First-principles data

## CaCdO2 (P4/mmm)
HSE12 results
theoretical direct band gap: 3.224 eV
experiment: Cd0.5Ca0.5O (alloy, Fm-3m): optical gap 2.83 eV